First-principles data

LDA predicts that a sheet of SbVTe4 has a density of states within about 0.2 eV of the Fermi level of 0.510 states/eV per atom, a spin polarisation near the Fermi level of 37.10 % and a largest spin moment on one atom of 1.312 μB.
r²SCAN predicts that Ta2W2CN in P2/m has a density of states within about 0.2 eV of the Fermi level of 0.426 states/eV per atom.
GGA-PBE predicts that HfMoC2 in R3m has a density of states within about 0.2 eV of the Fermi level of 0.550 states/eV per atom and a mean Fermi velocity of 2.690 10⁵ m/s.
PW91 predicts that Co in Fm-3m (+1% [111] uniaxial strain) has a density of states within about 0.2 eV of the Fermi level of 1.191 states/eV per atom, a mean Fermi velocity of 3.680 10⁵ m/s, a spin polarisation near the Fermi level of -74.23 % and a largest spin moment on one atom of 1.718 μB. Measurements on Co (cubic close-packed (fcc), nanocrystalline, Fm-3m) find an ordered moment of 1.8 μB (film, 21.6 nm, for Co, 300 K, SQUID magnetometry).
GGA-PBEsol predicts that CuSn4 in Ccce has a density of states within about 0.2 eV of the Fermi level of 0.432 states/eV per atom.
LDA predicts that face-centered cubic Cu (+2.4% [111] uniaxial strain) has a density of states within about 0.2 eV of the Fermi level of 0.287 states/eV per atom, a mean Fermi velocity of 11.18 10⁵ m/s, an energy relative to the unstrained cell of 3.861 meV/atom and a uniaxial stress, positive in tension of 5.275 GPa.
GGA-PBEsol predicts that Ir3Co5 in Fmm2 ((100) plane strained biaxially by -2.4%) has a density of states within about 0.2 eV of the Fermi level of 1.137 states/eV per atom, a spin polarisation near the Fermi level of -4.09 %, a largest spin moment on one atom of 1.477 μB and a mean in-plane stress, positive in tension of -13.56 GPa.
vdW-DF-cx predicts that Sn2AsI in R-3m (at 1.5 gigapascals) (remark: doubtful) has a density of states within about 0.2 eV of the Fermi level of 0.130 states/eV per atom.
GGA-PBE predicts that Sn2SeTe3 in P3m1 has a density of states within about 0.2 eV of the Fermi level of 0.556 states/eV per atom.
BLYP gives CdAs in Fm-3m a density of states within about 0.2 eV of the Fermi level of 0.609 states/eV per atom and a mean Fermi velocity of 8.496 10⁵ m/s.
GGA-PBE gives ReNi2Zn in Pmmm (constrained to the MnNi2Zn lattice) a density of states within about 0.2 eV of the Fermi level of 0.976 states/eV per atom and a mean Fermi velocity of 2.761 10⁵ m/s.
rVV10 predicts that Co2Au3In3 in P3m1 has a density of states within about 0.2 eV of the Fermi level of 0.637 states/eV per atom, a spin polarisation near the Fermi level of -29.75 % and a largest spin moment on one atom of 1.777 μB.
GGA-PBE gives CsCl-type ZrRh (at 4 gigapascals) a density of states within about 0.2 eV of the Fermi level of 0.945 states/eV per atom and a mean Fermi velocity of 5.523 10⁵ m/s.
GGA-PBEsol predicts that RuIr in P-6m2 has a density of states within about 0.2 eV of the Fermi level of 0.909 states/eV per atom and a mean Fermi velocity of 5.324 10⁵ m/s.
GGA-PBE predicts that Fe2CoMn in R3m (remark: doubtful) has a density of states within about 0.2 eV of the Fermi level of 1.407 states/eV per atom, a mean Fermi velocity of 2.466 10⁵ m/s, a spin polarisation near the Fermi level of -6.34 % and a largest spin moment on one atom of 2.214 μB.
LDA predicts that TiMoS2Se2 in Pm has a density of states within about 0.2 eV of the Fermi level of 0.616 states/eV per atom.
GGA-PBE predicts that MoN in P63/mmc (+1.6% strain along the [11-20] axis, no transverse cell relaxation) has a density of states within about 0.2 eV of the Fermi level of 0.393 states/eV per atom.
r²SCAN gives cubic V3Si (+2% (001) biaxial strain, out-of-plane dimension fixed) a density of states within about 0.2 eV of the Fermi level of 1.373 states/eV per atom.
r²SCAN gives Ti3V2N5 in R-3m (+2% [0001] uniaxial strain) (remark: doubtful) a density of states within about 0.2 eV of the Fermi level of 0.493 states/eV per atom and an energy relative to the unstrained cell of 4.512 meV/atom.
GGA-PBEsol predicts that rock-salt SnP in Fm-3m has a density of states within about 0.2 eV of the Fermi level of 0.325 states/eV per atom and a mean Fermi velocity of 13.88 10⁵ m/s.
PBE+D3(BJ) gives InAlNSb in Pm (+1.6% (001) biaxial strain, out-of-plane dimension fixed) a density of states within about 0.2 eV of the Fermi level of 0.298 states/eV per atom, an energy relative to the unstrained cell of 5.625 meV/atom and a mean in-plane stress, positive in tension of 2.845 GPa.
LDA gives CuGaO2 in R3m (+2.4% (10-10) biaxial strain, out-of-plane dimension fixed) a density of states within about 0.2 eV of the Fermi level of 0.347 states/eV per atom, a mean Fermi velocity of 1.813 10⁵ m/s, an energy relative to the unstrained cell of 9.854 meV/atom and a mean in-plane stress, positive in tension of 5.707 GPa.
LDA (VWN) predicts that Nb in Im-3m has a density of states within about 0.2 eV of the Fermi level of 1.438 states/eV per atom and a mean Fermi velocity of 5.874 10⁵ m/s.
GGA-PBEsol predicts that MnPtNi6 in Pmm2 has a density of states within about 0.2 eV of the Fermi level of 1.379 states/eV per atom, a spin polarisation near the Fermi level of -54.49 % and a largest spin moment on one atom of 3.196 μB.